BaSnO2S (P4/mmm, #123) / r2SCAN meta-GGA (remark: doubtful) / near-Fermi-level density of states (DOS, window half-width ≈ 0.2 eV): 0.077 states/eV per atom
Zn2Ni3O5 (R-3m, #166), ferromagnetic (11-20) planes stacked antiferromagnetically / DFT (PBE) / maximum site-projected spin moment: 1.426 μ_B / total energy relative to the FM-initialised calculation: 99.99 meV per Ni atom
corundum-type In2S3, (10-10) in-plane biaxial strain of +2% / DFT (PBE) / length of lattice vector c: 18.24 angstrom / density: 4.616 g/cm³ / average nearest-neighbor distance ⟨dNN⟩: 2.597 angstrom / minimum first-shell distance around S: 2.591 angstrom / maximum distance from S to its first-shell neighbors: 2.789 angstrom / ε⊥ (normal to the (10-10) plane): -1.793 %; vs experiment: unstrained In2S3 (R-3c): a = 6.561, c = 17.57 Å (diffraction); unstrained In2S3 (β, I41/amd): density = 4.613 g/cm³ (single crystal)
BeZnS2 (P-6m2, #187) / MACE-MPA-0 (machine-learned potential) (remark: without LO-TO splitting) / maximum zone-center phonon frequency (no LO-TO splitting): 432 cm-1
Sn4SiGeP8 (Pm, #6) / DFT (PBE) / near-Fermi-level density of states (DOS, window half-width ≈ 0.4 eV): 0.209 states/eV per atom
GeGa2Te4 (I-4m2, #119) / CHGNet 0.3.0 (machine-learned potential) / V/N: 27.9 Å3/atom
ZrSeTe, sheet, +1.5% biaxial strain in its plane / DFT (PBE) (remark: doubtful) / vacuum work function: 4.86 eV
AlB7N8 (Amm2) / GFN1-xTB (tight binding) (remark: doubtful: it relaxed to a cell whose proportions differ from the given one's by over 8%) / CBM effective mass: 1.08 m0